- niccolite (AsNi), (10-12) surface plane, no spin: r²SCAN surface energy 1.0 J/m²
- cobalt blue (Al2CoO4): HSE06 Young's modulus in HSE06 263 GPa, shear modulus in HSE06 102 GPa, bulk modulus in HSE06 212 GPa, Young's modulus over density 59.4 GPa cm³/g; vs experiment: Young's modulus 285 GPa (ceramic, 298 K, extrapolated to zero porosity)
- AsGaSe (No. 62): AMSET (on r²SCAN's bands) mobility of electrons in the cell 287.9 cm²/(V s), mobility of holes in the cell 70.3 cm²/(V s)
- AlMnNi6 (No. 123): r²SCAN calculated band gap 0.0 eV
- LiAu4F5 (I4): HSE06 calculated band gap 0.3 eV
- Fe5Si3Zr (No. 176): r²SCAN volume 13 Å³ per atom
- Mn2FeSn3 (Cmmm): r²SCAN largest atomic moment 3.32 μB, magnetisation 0.00 T, size of the spin polarisation at Fermi level 0.00 %, lead of parallel spins over the best other order -8 meV per magnetic atom
- Ni2In-type GeMg2: r²SCAN bulk modulus 56 GPa; vs experiment: GeMg2 (Fm-3m): bulk modulus 54.6 GPa (Voigt average from measured stiffnesses)
- C7H2N2S2F3 (No. 2), (110) surface plane: r²SCAN+rVV10 surface energy 0.1 J/m²
- Cu2SiTe3 (No. 9): HSE06 calculated band gap 0.9 eV
- β-O2Se: r²SCAN+rVV10 volume 14 Å³ per atom; vs experiment: O2Se (P42/mbc): volume 14.65 Å³/atom (173 K, diffraction)
- c-S2Ti: r²SCAN magnetic moment 0.0 μB per atom
- NaAl(PO4)F (C2/c): r²SCAN+rVV10 shear modulus 77 GPa, Young's modulus 190 GPa
- Mg2NiSc2 (No. 139): the RPA on formation and cohesion (on r²SCAN's orbitals) cohesive energy by the RPA 3.20 eV per atom, formation energy by the RPA -0.23 eV per atom
- Fe2O4Ti (No. 15): derived from the RPA on the spins' coupling (on r²SCAN+U's orbitals) lead of the best antiparallel order over parallel spins by the RPA 35 meV per magnetic atom
- ZrOS (P213): derived from DFT (r²SCAN) band gap of the r2SCAN run from which G0W0 starts 2.85 eV
- L12-ordered CoNi3: r²SCAN bulk modulus 213 GPa
- CoLaSb2 (No. 129): r²SCAN lead of the lowest order, collinear or not, over parallel spins 23 meV per magnetic atom
- LuWO4 (P2/c): r²SCAN+U+rVV10 bulk modulus 184 GPa
- ordered Ga0.5Al0.5P (No. 115): r²SCAN bulk modulus 89 GPa
- In5O14Sc3Ta (No. 150): PBEsol magnetic moment 0.0 μB per atom
- ScAlCO (P63mc), (10-10) surface: r²SCAN ionization energy 4.2 eV
- BTi (No. 62), (211) surface plane: r²SCAN surface energy 3.0 J/m²
- B2Co3Ga2 (No. 65): r²SCAN shear modulus 84 GPa, Young's modulus 221 GPa
- CeN2Th (No. 166): r²SCAN density 9.73 g/cm³, energy above competing phases 0 meV/atom, cohesive energy 6.61 eV/atom, states at Fermi level 0.54 per eV per atom
- Ca2HfO4 (Pbam), (130) surface: r²SCAN surface energy 1.3 J/m²
- spiroffite (Mn2O8Te3): r²SCAN+U formation energy -1.5 eV per atom
- Ca3Pd (No. 62): r²SCAN density 2.99 g/cm³, energy above competing phases 0 meV/atom, cohesive energy 3.01 eV/atom, states at Fermi level 0.59 per eV per atom
- Au3GaMg2 (No. 164): r²SCAN formation energy -0.4 eV per atom
- Cd3BeTe4 (I-42m): r²SCAN+rVV10 magnetic moment 0.0 μB per atom
- AlBiO6Te (No. 149): r²SCAN formation energy -1.8 eV per atom
- defect chalcopyrite HgIn2Se4: AFQMC on cohesion (against r²SCAN+rVV10) correction by AFQMC to the cohesive energy -0.09 eV per atom